Simulation summary

## NiTa₄ (I4/m)
PET-OMat-S (machine-learned potential) results
C44: 47.51 GPa
Poisson's ratio (Voigt–Reuss–Hill average): 0.398
longitudinal wave speed cL in a polycrystal: 4.045 km s⁻¹
isotropic aggregate VS: 1.665 km s⁻¹
elastic-constant Debye temperature TD: 218.6 K

## AgAuCs₂S₂ (P6̄m2)
PET-MAD-S 1.6 (machine-learned potential) results
mean atomic volume: 29.2 Å3/atom

## Mn₈VW₃ (P3m1)
TASK results
electronic density of states near the Fermi level (within about 0.4 eV): 1.239 states/eV per atom

## CoFeMnNi₅ (P4/mmm)
PBEsol results
lattice parameter a: 3.482 Å
unit cell dimension c: 7.058 Å
density: 8.988 g cm⁻³
mean nearest-neighbour distance: 2.461 Å

## Fe₆NiPt (I4/mmm)
PBEsol results
lattice parameter a: 5.087 Å
unit cell dimension c: 7.269 Å
density: 10.39 g cm⁻³
mean nearest-neighbour distance: 2.544 Å

## C₆H₄BBrO₂ (C2/c), biaxial ε∥ = -2.25%, (001) plane
rVV10 results
mean atomic volume: 11.2 Å3/atom
measured: unstrained C6H4BBrO2 (C2/c): volume 12.09 Å³/atom (120 K, diffraction)

## stannite Cu₂SiTe₄Zn (I4̄2m)
HSE06 results
calculated minimum direct band gap: 1.111 eV
measured: band gap 1.47 eV (stannite, 300 K, direct)

## CaAuBi (P63mc), +1.5% biaxial strain in the (0001) plane
optB86b-vdW results
mean atomic volume: 26.5 Å3/atom
measured: unstrained CaAuBi (F-43m): volume 26.80 Å³/atom (diffraction)

## PbSi6CGe6 (Cm), -1% biaxial strain in the (001) plane
r2SCAN results
longest center-to-vertex distance in the Si coordination polyhedron: 2.440 Å
ε⊥ (normal to the (001) plane): 0.431 %

## PTa (P6̄2m)
SCAN results
calculated VBM–CBM gap: 0.00 eV
measured: PTa (I41md): band gap 0 eV (metallic, no gap)

## F₄O₅Pb₃Ti₂ (I4/mmm), under 8 GPa
r2SCAN results
mean atomic volume: 12.1 Å3/atom

## PbSn₃Te₄ (Pm3̄m), under 6 GPa
PBEsol results
mean atomic volume: 28.6 Å3/atom